Formula	Space group	Case	Theory	Result	expt.
manganocolumbite (MnNb2O6)	-	-	r²SCAN	volume 11.7 Å³ per atom	volume 11.73 Å³/atom (diffraction)
CaTiGe2O6	P21/c	-	HSE	calculated least direct gap 3.29 eV	-
Hf3SnO8	P1	-	HSE	calculated band gap 5.41 eV	-
Y2CSe	R-3m	-	HSE	calculated least direct gap 0.84 eV; calculated band gap with spin-orbit coupling 0.28 eV; density 5.57 g/cm³; energy above competing phases -49 meV/atom	-
cubic Mg3NiO4	Pm-3m	-	r2SCAN+U	largest atomic moment 1.65 μB; magnetisation 0.00 T; lead of parallel spins over the best other order -138 meV per magnetic atom	-
TiCuAl2	P4/mmm	-	anisotropic Eliashberg theory in r2SCAN	superconducting temperature by anisotropic Eliashberg theory in r2SCAN, with any correction for spin-orbit coupling 0.0 K	-
spinel Ni2GeO4	-	temperature: 300, mass of: O, mass: 27.0	Boltzmann equation in r2SCAN+U, with O's mass set to 27	mean width of the phonons, as a share of their frequency, at 300 K by the Boltzmann equation in r2SCAN+U, with one element's mass changed 0.72 %; share of the lattice thermal conductivity that is tunnelling between modes at 300 K by the Boltzmann equation in r2SCAN+U, with one element's mass changed 2.23 %; share of the heat-carrying phonons' scattering that is by four-phonon collisions at 300 K by the Boltzmann equation in r2SCAN+U, with one element's mass changed 3.4 %; free path beyond which half of the heat is carried at 300 K by the Boltzmann equation in r2SCAN+U, with one element's mass changed 76.6 nm	-
monoclinic Li3Bi2(BO3)3	P21/c	-	r2SCANh	net moment 0.00 μB per atom	-
orthorhombic Hf2ZrN4	Cmcm	-	perturbation theory (r2SCAN)	electronic permittivity, as AMSET was given it 10.7	-
antiperovskite Sr3BiN	-	-	phonons at Γ and the response to a field (r2SCAN)	static permittivity, as AMSET was given it 29.3; polar phonon's effective energy 29 meV	-
triclinic Li4Mn3Fe3Sb2O16	P1	-	r2SCAN+U	density 4.86 g/cm³; energy above competing phases 7 meV/atom	-
tetragonal Sc2Mg2Ti	I4/mmm	-	r²SCAN	net moment 0.00 μB per atom	-
K2SnSe3	P-1	(210) surface	r2SCAN+rVV10	surface energy 0.25 J/m²	-
tetragonal Be2SnGeAs4	I-4	-	HSE	calculated least direct gap 1.61 eV	-
cubic Al3Ge	Pm-3m	-	r²SCAN	shear modulus 13 GPa; Young's modulus 37 GPa	-
NdGa3(BO3)4	R32	-	HSE	lattice thermal conductivity along a at 300 K by the Boltzmann equation in HSE06 4.42 W/(m K); lattice thermal conductivity along b at 300 K by the Boltzmann equation in HSE06 4.42 W/(m K); lattice thermal conductivity along c at 300 K by the Boltzmann equation in HSE06 5.52 W/(m K); free path beyond which half of the heat is carried at 300 K by the Boltzmann equation in HSE06 12.6 nm; mean lattice thermal conductivity with one isotope of each element at 300 K by the Boltzmann equation in HSE06 4.87 W/(m K); share of the heat-carrying phonons' scattering that is by four-phonon collisions at 300 K by the Boltzmann equation in HSE06 16.7 %	-
orthorhombic LaTeCl	Pnma	-	HSE06+D3	energy of formation -2.34 eV per atom	-
monoclinic RbAuS3	C2/c	-	r2SCANh	net moment 0.00 μB per atom	-
ScAlGe	Cmcm	-	r2SCAN, from the optical spectrum	plasma energy of the free electrons 4.08 eV	-
tetragonal La4Co	I41/amd	-	r2SCAN+rVV10	density 6.34 g/cm³; energy above competing phases -11 meV/atom; cohesive energy 4.40 eV/atom; states at Fermi level 1.17 per eV per atom	-
monoclinic Mg2Ge2AsP3	C2	-	G0W0@r2SCAN (with r2SCAN's spin-orbit coupling added)	calculated least direct gap by G0W0 with spin-orbit coupling 2.23 eV; calculated excess of the least direct gap over the band gap by G0W0 with spin-orbit coupling 0.00 eV	-
Zn2GeS4	I-4	-	HSE	complexity factor of the holes in HSE06 1.8; hole mass in HSE06, in the lightest direction 0.82 mₑ; hole mass in HSE06, in the heaviest direction 1.07 mₑ; least vertical distance from the holes' band to the next, near its edge, in HSE06 0.04 eV; assured complexity factor of the holes in HSE06 1.8; assured density-of-states mass of the holes in HSE06 1.33 mₑ	-
rhombohedral Ba3Sc4O9	R-3	start: r²SCAN, carriers: holes	G0W0@r2SCAN	hole mass by G0W0, in the lightest direction 1.39 mₑ; hole mass by G0W0, in the heaviest direction 4.19 mₑ; assured density-of-states mass of the holes by G0W0 1.69 mₑ; complexity factor of the holes by G0W0 1.1; assured complexity factor of the holes by G0W0 1.1	-
monoclinic Sn4TeS3	Pm	temperature: 600, bands: hse06, carriers: electrons, doping: 19	perturbation theory (r2SCAN)	electronic permittivity, as AMSET was given it 15.2	-
orthorhombic KBaPSe4	Pnma	-	strained cells' stresses (r2SCAN+rVV10)	longitudinal modulus, as AMSET was given it 31 GPa	-
orthorhombic BaSi2	Pnma	-	HSE06, with r2SCAN's spin-orbit correction	calculated band gap in the photodiode 1.28 eV	-
TlSe-type TlInS2	-	-	HSE06 with spin-orbit coupling where it matters, at 300 K	density-of-states mass of the electrons in HSE06 0.42 mₑ	-
monoclinic LaCO	C2/m	-	HSE	calculated band gap 4.49 eV	-
ilmenite-type ZnSnO3	R-3	(0001) face	r²SCAN	surface energy 0.55 J/m²	-
tetragonal CoIn4	P4/mmm	-	r2SCAN+rVV10	density 7.62 g/cm³; energy above competing phases 79 meV/atom; cohesive energy 3.05 eV/atom; states at Fermi level 0.56 per eV per atom	-
cristobalite-type BPO4	I-4	-	the Bethe-Salpeter equation for an X-ray absorption spectrum (on r2SCAN's bands)	cross-section at the first peak of the B K edge by the Bethe-Salpeter equation 21.6 Mb	-
orthorhombic Sc3CO2	Immm	-	r²SCAN	bulk modulus 182 GPa	-